First-principles data

DFT (r2SCAN) predicts that tellurium on the arsenic site in ordered AlAs<sub>0.5</sub>Sb<sub>0.5</sub> (space group P-4m2) (sublattice concentration 1/8) has a calculated maximum gap around the Fermi energy of 1.126 eV and a calculated gap between the highest occupied and lowest unoccupied levels of 0.000 eV.

hybrid DFT (HSE06) predicts that In<sub>2</sub>AlSbAs<sub>2</sub> (space group I-4m2) (at a (001) biaxial strain of -3%, indices referred to the ordered structure's axes) has a calculated maximum gap around the Fermi energy of 0.708 eV and a calculated gap between the highest occupied and lowest unoccupied levels of 0.708 eV.

DFT (LDA) predicts that InGaN2 (space group P-4m2) has a calculated maximum gap around the Fermi energy of 0.457 eV and a calculated gap between the highest occupied and lowest unoccupied levels of 0.457 eV. Experiment gives In0.5Ga0.5N (alloy, wurtzite, P63mc) a band gap of 1.75 eV (film, 295 K, optical absorption).

DFT (PBE) predicts that a neutral oxygen-site vacancy in ReO3-type tungsten trioxide (simulation box of 32 atoms) (remark: doubtful: the moment doesn't fit the electron count, so bands are partly filled on this k-mesh) has a calculated maximum gap around the Fermi energy of 0.611 eV and a calculated gap between the highest occupied and lowest unoccupied levels of 0.000 eV. Experimentally, undoped WO3 (P21/c) has a band gap of 2.7 eV.